Formula	Symmetry	Case	Theory	Remark	Mean atomic volume [A^3/atom]	lab value
zinc-blende AlP	F-43m	-	PET-OMAD-S+D3(BJ) (machine-learned potential)	-	20.0	-
SnCdO<sub>2</sub>	P4mm	-	PBE+D3(BJ)	-	17.0	-
TaAlO<sub>4</sub>	C2/m	biaxially strained by -3.6% in the (001) plane	PBEsol	-	11.2	unstrained TaAlO4 (C2/m): volume = 11.73 Å³/atom (diffraction)
Zn<sub>2</sub>CdMgO<sub>4</sub>	Pmm2	biaxially strained by -1% in the (100) plane	PBE	-	13.3	-
ZrCl<sub>4</sub>	P2/c	biaxially strained by -1.2% in the (010) plane	PET-MAD-S 1.6+D3(BJ) (machine-learned potential)	-	27.0	unstrained ZrCl4 (P2/c): volume = 27.82 Å³/atom (diffraction)
GeBi3SbSe7	P3m1	-	rVV10	-	28.5	-
infinite-layer FeSrO<sub>2</sub>	-	-	MACE-MPA-0 (machine-learned potential)	-	14.5	volume = 13.84 Å³/atom (diffraction)
ReVHf	Imma	-1% uniaxial deformation along [100]	PET-MAD-S 1.6 (machine-learned potential)	-	16.5	-
cubic TiBaO<sub>3</sub>	-	-	PBE	-	13.2	volume = 13.14 Å³/atom (298 K, diffraction)
Co<sub>7</sub>AgO<sub>8</sub>	R-3m	-	PBE	-	9.7	-
TiSn<sub>2</sub>Pb<sub>3</sub>O<sub>9</sub>	Pm	biaxially strained by +1.6% in the (001) plane	PBEsol	-	13.6	-
Sn<sub>2</sub>Mg<sub>5</sub>O<sub>7</sub>	C2/m	-	PBE+D3(BJ)	-	12.5	-
In2Al2N3P	Pmm2	-	LDA	-	14.5	-
SiS2-type BeBr<sub>2</sub>	-	-3.6% uniaxial deformation along [001]	PET-OMat-S+D3(BJ) (machine-learned potential)	-	25.8	unstrained BeBr2 (Ibam): volume = 26.77 Å³/atom (diffraction)
NbTiO<sub>4</sub>	P-42<sub>1</sub>m	-	r2SCAN	doubtful	11.2	-
AgBa<sub>2</sub>Sb	Fm-3m	biaxially strained by -1% in the (110) plane	MACE-MPA-0 (machine-learned potential)	-	37.0	-
BiMg<sub>3</sub>	Pm-3m	-	PBEsol	-	23.7	-
rock-salt YS	Fm-3m	-	PBE	-	21.1	volume = 20.65 Å³/atom (diffraction)
Nb<sub>2</sub>S<sub>3</sub>Se	P3m1	-	GFN1-xTB (tight binding)	-	16.5	-
Cd3SeTe2	Imm2	-0.75% biaxial strain in the (010) plane	PET-MAD-S 1.6 (machine-learned potential)	-	32.8	-
Na2CdGe	F-43m	-	PBE+SOC	-	22.2	-
WS<sub>3</sub>	P6/mmm	P = 4 GPa	PBEsol	-	26.0	-
rock-salt LiBr	Fm-3m	-	PBEsol	-	19.8	volume = 20.81 Å³/atom (diffraction)
Ni<sub>2</sub>Pt<sub>3</sub>Fe	Pmmm	biaxially strained by +1% in the (001) plane	PBE	-	13.8	-